Calculated properties

HfIr2NbO8 (space group C2/m), under uniaxial strain of -1% in the [001] direction
functional: SCAN
theoretical Eg: 0.00 eV

Al2N3Y (space group P21/m)
functional: HSE06
theoretical Eg: 2.63 eV

CuAu-ordered In0.5Ga0.5P (space group P-4m2)
functional: PBE
cell volume per atom: 23.5 Å³ per atom

GeBi2STe3 (space group Imm2)
functional: LDA
theoretical Eg: 0.00 eV

K3O12W4 (space group Im-3m)
functional: PET-OMAD-S (machine-learned potential)
cell volume per atom: 12.4 Å³ per atom

AlAsBN (space group P-6m2), (0001) biaxial strain, ε = +1%
functional: PBE+D3
hole effective mass mh* harmonically averaged over directions: 1.072 m_0
strain energy: 4.821 meV per atom
average in-plane stress (σxx + σyy)/2 (tensile > 0): 4.813 GPa

ordered Si2.5Ge0.5C2 (space group P3m1)
functional: RPBE
remark: doubtful: it includes the strain energy of another functional's geometry
heat of formation: 0.00 eV atom⁻¹

GaS (space group R-3m)
functional: PBEsol+D3
theoretical Eg (direct): 1.427 eV
expt.: GaS (3-layer polytype, R-3m): band gap = 2.55 eV (film, room-temperature photoluminescence)

ordered Cd0.5Hg0.5Br2, ultrathin sheet
functional: PBEsol
ionization energy: 7.15 eV

calcium-ferrite-type CaCo2O4, under uniaxial strain of +1% in the [100] direction
functional: r²SCAN
strain energy: 0.763 meV per atom
uniaxial stress σ (positive in tension): 2.890 GPa

CoFeMn2 (space group Fm-3m)
functional: PBEsol
Debye temperature (elastic): 528.5 K

BaPd2CS (space group P4mm)
functional: PBE
density of states N(E) averaged over approximately EF ± 0.2 eV: 0.336 states/eV per atom

PtAl2 (space group I4/mmm), -3% biaxial strain in the (001) plane, other dimensions held
functional: PET-OMat-S (machine-learned potential)
remark: without LO-TO splitting
maximum zone-center phonon frequency (no LO-TO splitting): 446 cm⁻¹

FeMn2Si12 (space group P-1)
functional: PBE
magnetic moment: 0.12 μB/atom

CuIrMo2 (space group Pmm2), at 8 GPa
functional: SevenNet-0 (machine-learned potential)
cell volume per atom: 14.0 Å³ per atom

fluorite-type F2Mg
functional: BLYP
cell volume per atom: 10.7 Å³ per atom
expt.: F2Mg (P42/mnm): volume = 10.87 Å³/atom (diffraction)